Calculated properties

As measured, Cs2P2MnSe6 (P21/c) has a band gap of 2.19 eV (powder, 295 K, diffuse reflectance). Within r2SCAN, monoclinic Cs2P2MnSe6 [P21/c, No. 14] is found to have a calculated largest spacing between adjacent energy levels near the Fermi level of 1.720 eV and a calculated electronic gap between occupied and empty levels of 1.720 eV.

As measured, Ga0.25Al0.75N (alloy, wurtzite, P63mc) has a band gap of 5.25 eV (film, 300 K, deep-UV photoluminescence). Within PBEsol, B(Ga) in monoclinic ordered Ga0.25Al0.75N [Cc, No. 9] (1 in every 4 substituted) is found to have a calculated largest spacing between adjacent energy levels near the Fermi level of 3.123 eV and a calculated electronic gap between occupied and empty levels of 3.123 eV.

Within HSE06, V(S)[0] (6-fold site) in rhombohedral AgY3Ca3S8 [R-3m, No. 166] (simulation box of 30 atoms) is found to have a calculated largest spacing between adjacent energy levels near the Fermi level of 1.256 eV and a calculated electronic gap between occupied and empty levels of 1.256 eV.

As(S) in orthorhombic ordered RbCuS0.5Te0.5 [Amm2, No. 38] (1 in every 6 substituted) was studied in r²SCAN+D3(BJ)-ATM, where its calculated largest spacing between adjacent energy levels near the Fermi level equals 1.239 eV and its calculated electronic gap between occupied and empty levels equals 0.249 eV.

tetragonal SnSc6MgN8 [P-42m, No. 111] was studied in DD-r²SCANH, where its calculated largest spacing between adjacent energy levels near the Fermi level equals 3.487 eV and its calculated electronic gap between occupied and empty levels equals 3.487 eV.

Within r2SCAN, substitutional vanadium on the Si site (next to 1 C) in tetragonal Si5CGe4 [I-4, No. 82] (1 in every 15 substituted) is found to have a calculated largest spacing between adjacent energy levels near the Fermi level of 0.448 eV and a calculated electronic gap between occupied and empty levels of 0.448 eV.

Measurements on undoped Si (diamond-type) find a band gap of 1.1 eV (indirect). V(Si)[0] (site 1 of 9) in monoclinic Si [P21/m, No. 11] (simulation box of 36 atoms) was studied in HISS (remark: doubtful: the cell, or its vacuum, may be too small for this result), where its calculated largest spacing between adjacent energy levels near the Fermi level equals 1.602 eV and its calculated electronic gap between occupied and empty levels equals 1.602 eV.

Within HSE06, Te(i)[0] in monoclinic Cd5MgS4Te2 [Cm, No. 8] (simulation box of 36 atoms) is found to have a calculated largest spacing between adjacent energy levels near the Fermi level of 1.628 eV and a calculated electronic gap between occupied and empty levels of 1.628 eV.

Ba7Tl12Zn2S14 [P1] (far pair) was studied in r²SCAN+rVV10, where its calculated largest spacing between adjacent energy levels near the Fermi level equals 1.245 eV and its calculated electronic gap between occupied and empty levels equals 1.245 eV.

Experiment gives undoped MgSe (zinc blende, F-43m) a band gap of 4.05 eV (300 K). Au(Mg) in rock salt MgSe [Fm-3m, No. 225] (1 in every 16 substituted) was studied in HSE06, where its calculated largest spacing between adjacent energy levels near the Fermi level equals 1.464 eV and its calculated electronic gap between occupied and empty levels equals 0.000 eV.

In experiments on undoped SnO2 (P42/mnm), the band gap is 3.5 eV (approximate). Within LAK, Mg(Sn) in cassiterite (SnO2) (1 in every 8 substituted) is found to have a calculated largest spacing between adjacent energy levels near the Fermi level of 2.065 eV and a calculated electronic gap between occupied and empty levels of 0.000 eV.

Sb(Te) (next to 6 Pb) in rhombohedral SnPb3Se2Te2 [R3m, No. 160] (1 in every 8 substituted) was studied in MS1, where its calculated largest spacing between adjacent energy levels near the Fermi level equals 0.285 eV and its calculated electronic gap between occupied and empty levels equals 0.000 eV.

As measured, undoped InGaZnO4 (R-3m) has a band gap of 3.5 eV (single crystal). H substituting for Ga in InGaZnO4 [R3m] (1 in 4) was studied in PBE0-1/3, where its calculated largest spacing between adjacent energy levels near the Fermi level equals 2.165 eV, its net magnetic moment of the simulation cell (spin only) equals 2 μB and its maximum site-projected spin moment equals 0.488 μB.

Within HSE06, V(Cd)[0] in monoclinic AlCdCuS3 [Cm, No. 8] (simulation box of 36 atoms) is found to have a calculated largest spacing between adjacent energy levels near the Fermi level of 2.046 eV and a calculated electronic gap between occupied and empty levels of 0.000 eV.

ScAlN2 [P3m1] was studied in HSE06, where its calculated largest spacing between adjacent energy levels near the Fermi level equals 4.365 eV and its calculated electronic gap between occupied and empty levels equals 4.365 eV.

Nb(Bi) in tetragonal Bi2O2Se [I4/mmm, No. 139] (1 in every 10 substituted) was studied in HSE06 (remark: doubtful: the moment doesn't fit the electron count, so bands are partly filled on this k-mesh), where its calculated largest spacing between adjacent energy levels near the Fermi level equals 0.720 eV, its calculated electronic gap between occupied and empty levels equals 0.000 eV, its net magnetic moment of the simulation cell (spin only) equals 1.75 μB and its maximum site-projected spin moment equals 1.267 μB.

Within HSE06, H(O) (site 3 of 3) in thortveitite-type In2Si2O7 (1 in every 28 substituted) is found to have a calculated largest spacing between adjacent energy levels near the Fermi level of 4.404 eV and a calculated electronic gap between occupied and empty levels of 0.000 eV.

Within HSE06, Be(Mg) (next to 1 S and 3 Se) in monoclinic ordered Mg0.4Cd0.6S0.4Se0.6 [Cm, No. 8] (1 in every 6 substituted) is found to have a calculated largest spacing between adjacent energy levels near the Fermi level of 2.136 eV and a calculated electronic gap between occupied and empty levels of 2.136 eV.

Mg2Cu4Si2S2SbTe5 [P1] (close pair) was studied in MS-B86bl, where its calculated largest spacing between adjacent energy levels near the Fermi level equals 0.816 eV and its calculated electronic gap between occupied and empty levels equals 0.000 eV.

Within HSE06, triclinic Cd4P7Te [P1, No. 1] (far configuration) is found to have a calculated largest spacing between adjacent energy levels near the Fermi level of 0.772 eV and a calculated electronic gap between occupied and empty levels of 0.772 eV.

In the lab, Pb3O4 (P42/mbc) shows a band gap of 2.1 eV (n-type). Within DD-r²SCANH, B(O) (site 1 of 2) in red lead (Pb3O4) (1 in every 16 substituted) is found to have a calculated largest spacing between adjacent energy levels near the Fermi level of 1.668 eV, a calculated electronic gap between occupied and empty levels of 1.668 eV, a net magnetic moment of the simulation cell (spin only) of 1 μB and a maximum site-projected spin moment of 0.251 μB.

rhombohedral ordered AlAs0.6Sb0.4 [R3m, No. 160] was studied in LDA, where its calculated largest spacing between adjacent energy levels near the Fermi level equals 0.493 eV and its calculated electronic gap between occupied and empty levels equals 0.493 eV.

As measured, undoped CuWO4 (P-1) has a band gap of 2.3 eV. Within HSE06, In substituting for Cu in triclinic CuWO4 [P-1] (1 in 4) (remark: not the ground state; doubtful) is found to have a calculated largest spacing between adjacent energy levels near the Fermi level of 0.859 eV.

Within WC, V(Rb)[0] (site 2 of 3) in rhombohedral BiRb3F6 [R3, No. 146] (simulation box of 30 atoms) is found to have a calculated largest spacing between adjacent energy levels near the Fermi level of 4.841 eV and a calculated electronic gap between occupied and empty levels of 0.154 eV.

monoclinic ordered Si3.5Ge2.5C [C2, No. 5] was studied in RS-DDH, where its calculated largest spacing between adjacent energy levels near the Fermi level equals 0.866 eV and its calculated electronic gap between occupied and empty levels equals 0.866 eV.

S(Se)[0] in monoclinic Ge3SSeTe [Cm, No. 8] (simulation box of 24 atoms) was studied in PBEsol, where its calculated largest spacing between adjacent energy levels near the Fermi level equals 0.279 eV and its calculated electronic gap between occupied and empty levels equals 0.279 eV.

Experiment gives undoped PbS (Fm-3m) a band gap of 0.39 eV (300 K). Within HSE06, In(Pb) in hexagonal PbS [P63/mmc, No. 194] (1 in every 18 substituted) is found to have a calculated largest spacing between adjacent energy levels near the Fermi level of 0.531 eV and a calculated electronic gap between occupied and empty levels of 0.000 eV.

Within HISS, Cd3ZnSn2O8 [Pm] is found to have a calculated largest spacing between adjacent energy levels near the Fermi level of 3.193 eV and a calculated electronic gap between occupied and empty levels of 3.193 eV.

Within r²SCAN0, V(Se)[0] (site 1 of 3) in triclinic ordered PbCdS0.5Se1.5 [P1, No. 1] (simulation box of 32 atoms) is found to have a calculated largest spacing between adjacent energy levels near the Fermi level of 2.169 eV and a calculated electronic gap between occupied and empty levels of 2.169 eV.

Within HISS, a sheet of Ga2Te5 is found to have a calculated largest spacing between adjacent energy levels near the Fermi level of 1.601 eV and a calculated electronic gap between occupied and empty levels of 1.601 eV.

orthorhombic Ga2BN3 [Imm2, No. 44] was studied in PBEsol, where its calculated largest spacing between adjacent energy levels near the Fermi level equals 2.730 eV and its calculated electronic gap between occupied and empty levels equals 2.730 eV.

Br substituting for Se (site 3 of 4) in In3GaSe4 [R3m] (1 in 16) was studied in r²SCAN+D3(BJ) (remark: doubtful: the moment doesn't fit the electron count, so bands are partly filled on this k-mesh), where its calculated largest spacing between adjacent energy levels near the Fermi level equals 0.574 eV and its calculated electronic gap between occupied and empty levels equals 0.000 eV.